Simulation summary

- rhombohedral Cd2Zn3S3Te2 (R3m), (11-20)-oriented surface, 4.1 Å slab: PBE+D3 ionization potential (IP) 5.76 eV
- trigonal CdMgS2 (P3m1), Al incorporated on the Cd sublattice, substituted fraction x = 1/9: SevenNet-l3i5 (machine-learned potential) energy of substitution -1.01 eV
- α-Al2O3 (R-3c), (0001)-oriented surface, 8.7 Å slab: HSE06@PBE theoretical minimum vertical band gap 6.577 eV; vs experimental value: bulk Al2O3 (α, R-3c): band gap 8.8 eV (direct)
- monoclinic Ti3NiSi4 (Pm), As incorporated on the Si sublattice (next to 2 Ni, 3 Si and 4 Ti), dopant: As, 12.5%: PBE cell length a 5.066 Å, unit-cell parameter b 3.851 Å, cell length c 6.025 Å, mean dopant–neighbour distance over the 9 closest atoms 2.609 Å, change in cell volume per atom 0.750 %
- MgLiN (Imm2), under -2.4% of biaxial strain in the (110) plane: PBE cell length a 3.450 Å, unit-cell parameter b 3.577 Å, cell length c 4.879 Å
- Ga3AlN4 (Cm): mBJ effective mass of electrons 0.27 m0
- trigonal SeS3 (P3121): PBE+D3(BJ) ΔHf -0.04 eV/atom
- rhombohedral Al5As4Sb (R3m), Ge incorporated on the Al sublattice (site 1 of 5), substituted fraction x = 1/20: LDA (remark: doubtful: it includes the strain energy of another functional's geometry) energy of substitution 1.60 eV
- tetragonal WPt (P4/mmm): PBEsol average DOS within approximately ±0.2 eV of the Fermi level 0.743 states/eV per atom, mean Fermi speed 4.536 10⁵ m/s
- InGa5P3As3 (P31m), (10-10) surface, 6.0 Å film: PW91 (remark: doubtful: it includes the strain energy of another functional's geometry) E_surf 0.55 J m⁻²
- tetragonal MgZnO2 (P4/mmm), (110)-oriented surface, 8.5 Å slab: PBE+D3 (remark: doubtful: it includes the strain energy of another functional's geometry) E_surf 1.17 J m⁻²
- ZrTiS2Se2 (P-3m1), neutral S-on-Se antisite, 24-atom cell: PBE+D3(BJ) (remark: doubtful) average DOS within approximately ±0.4 eV of the Fermi level 0.259 states/eV per atom
- cubic HfOS (P213): PBE0@PBE theoretical minimum vertical band gap 5.572 eV
- orthorhombic RuS2 (Pnnm), (001)-oriented surface, 3.6 Å slab: PBE E_surf 0.90 J m⁻²
- Ga2SeS (P3m1), sheet, 2 layers: PBE+D3(BJ) average distance from each atom to its closest neighbor 2.419 Å, vertical distance between the top and bottom atoms 12.60 Å, average spacing between adjacent layers 7.851 Å
- hexagonal InS (P63/mmc), ultrathin sheet, thickness of 2 layers: PBE+D3(BJ) ionization potential (IP) 6.12 eV
- Sc2Sb2Se4TeS, ultrathin sheet: PBEsol (remark: doubtful: the cell and its end members may not have kept one structure) mixing enthalpy ΔH_mix with respect to ScSbSe2Te and ScSbSe2S in the same 2D structure -1.767 meV per atom
- monoclinic WMoTe4 (P21/m), Bi incorporated on the Te sublattice (site 3 of 4), substituted fraction x = 1/16: PBE+D3(BJ) energy of substitution 0.96 eV
- tetragonal CdHgBr2I2 (P-4m2), Se incorporated on the I sublattice, substituted fraction x = 1/8: PBE+D3(BJ) total spin magnetic moment of the cell 1.001 μB, maximum site-projected spin moment 0.477 μB
- hematite (Fe2O3), (0001)-oriented surface, 8.8 Å slab: r2SCAN E_surf 1.88 J m⁻²; vs experimental value: Fe2O3 (R-3c): mean surface energy 1.35 J/m² (300 K)
- tetragonal Cs2PbSnBr4Cl2 (I4/mmm): PBE0@PBE theoretical VBM–CBM gap 2.21 eV
- orthorhombic AlOCl (Pmmn), N incorporated on the O sublattice, substituted fraction x = 1/8: LDA total spin magnetic moment of the cell 1 μB, maximum site-projected spin moment 0.628 μB
- NbSnPtSe5S, ultrathin sheet: SCAN (remark: doubtful) average DOS within approximately ±0.4 eV of the Fermi level 0.380 states/eV per atom
- FeCoNi (P3m1), (11-20) surface, 5.0 Å film: PW91 average DOS within approximately ±0.2 eV of the Fermi level 1.223 states/eV per atom, spin polarization near EF -72.15 %, maximum site-projected spin moment 3.061 μB
- CrFe4 (C2/m), (100) surface, 17.2 Å film: PBEsol net magnetic moment μ 1.67 μB per atom
- BiSbSe3 (R3m): PBE+D3(BJ) V/N 27.1 A^3/atom
- tetragonal ZrMoTe8 (P422), neutral Mo vacancy, 40-atom cell, chemical potentials of the pure elements: PET-OMat-S (machine-learned potential) formation energy E_f 1.60 eV
- trigonal In2PAs (P3m1), (11-20)-oriented surface, 8.4 Å slab: PBE theoretical minimum vertical band gap 1.477 eV
- monoclinic GeSi2O6 (C2), neutral Ge vacancy, 36-atom cell, chemical potentials of the pure elements: PBE formation energy E_f 12.35 eV
- orthorhombic WTe2: LDA average DOS within approximately ±0.4 eV of the Fermi level 0.269 states/eV per atom
- arsenopyrite-type RuSbTe, (001)-oriented surface, 9.1 Å slab: PBEsol E_surf 1.00 J m⁻²
- LiAuI4 (P21/c): MACE-MPA-0+D3(BJ) (machine-learned potential) V/N 32.2 A^3/atom; vs experimental value: volume 33.09 Å³/atom (diffraction)